Calculated properties

Formula; Space group; Functional; Mean atomic volume [A^3/atom]; observed
orthorhombic CsSmCdSe₃ (cesium samarium cadmium selenide); Cmcm; vdW-DF-cx; 31; volume 31.66 Å³/atom (153 K, diffraction)
3R-zirconium dichloride; R3m; r2SCAN0; 22; volume 21.33 Å³/atom (diffraction)
spinel trinickel tetrasulfide; -; MACE-MPA-0 (a learned potential that was trained on PBE), at its own relaxed structure and not DFT's; 15; volume 16.05 Å³/atom (diffraction)
NbCo3; P63mc; rev-vdW-DF2; 12; -